Task: estimate the DFT-PBEsol result for HfV2WO10 in P4, No. 75 (remark: doubtful).
Answer: hole conductivity effective mass (directional harmonic mean) 0.584 m0

Q: What does WC give for Sc6Al2CN in Fm-3m, No. 225 (+2.4% uniaxial strain parallel to [111])?
A: The density of states N(E) averaged over approximately E_F ± 0.2 eV is 0.345 states/eV per atom.

Q: What does DFT (r2SCAN) give for LaNiGa3 in I4mm, No. 107?
A: The volume is 18.7 Å³/atom.

Task: estimate the hybrid DFT (HSE06) result for GaPOTeSe2 in P1, No. 1.
Answer: formation energy from the elements -0.65 eV per atom

Task: estimate the PBEsol on HSE06 bands with spin–orbit coupling result for GaAlNP in Pmc2_1, No. 26 (external pressure of 9 GPa).
Answer: isotropically averaged electron mobility μ_e at room temperature 727.9 cm²/(V s) and direction-averaged hole drift mobility at room temperature 108.9 cm²/(V s)

Task: estimate the hybrid DFT (HSE06) result for NbMoB2 in Pmc2_1, No. 26.
Answer: calculated band gap 0.00 eV

Q: What does rev-vdW-DF2 give for ZnAs2Te in R3m?
A: The calculated lowest direct bandgap is 0.687 eV.

Q: What does hybrid DFT (HSE06) give for CuHf3N4 in Pm-3m?
A: The lowest optical phonon frequency at Γ (imaginary shown as negative) is 97.37 cm^-1.

Q: What does DFT (r2SCAN) give for Ga7P4As2Sb in R3m?
A: The formation energy from the elements is -0.42 eV per atom.

Q: What does r²SCAN+rVV10 give for Sc3CuO in Pm-3m, No. 221?
A: The volume is 16.0 Å³/atom.

Q: What does LAK give for Cd2SnSe2S2 in Fmm2, No. 42?
A: The formation energy from the elements is -0.70 eV per atom.

Q: What does optB88-vdW give for VZn in P2_1/m, No. 11 (remark: doubtful)?
A: The mean carrier speed at the Fermi energy is 2.243 10⁵ m/s.

Task: estimate the hybrid DFT (HSE06) result for HfZr2VN4 in I4/mmm, No. 139 (cell parameters taken from HfZr2NbN4).
Answer: net magnetic moment μ 0.25 μB/atom

Task: estimate the SevenNet-0 (machine-learned potential) result for Na3AuO in Pm-3m, No. 221.
Answer: longitudinal acoustic velocity (polycrystalline average) 3.557 km/s, aggregate shear-wave velocity V_S 2.055 km/s and Debye characteristic temperature from elastic data 250.4 K

Q: What does DFT-PBEsol give for MgPbS2 in C2/m?
A: The total (electronic + ionic) dielectric constant is 51.9.

Q: What does DFT-PBEsol give for phi-AgIn2 in I4/mcm (-4.5% biaxial strain in the (110) plane)?
A: The volume is 20.9 Å³/atom.
Experiment gives unstrained AgIn2 (I4/mcm) a volume of 22.17 Å³/atom (diffraction).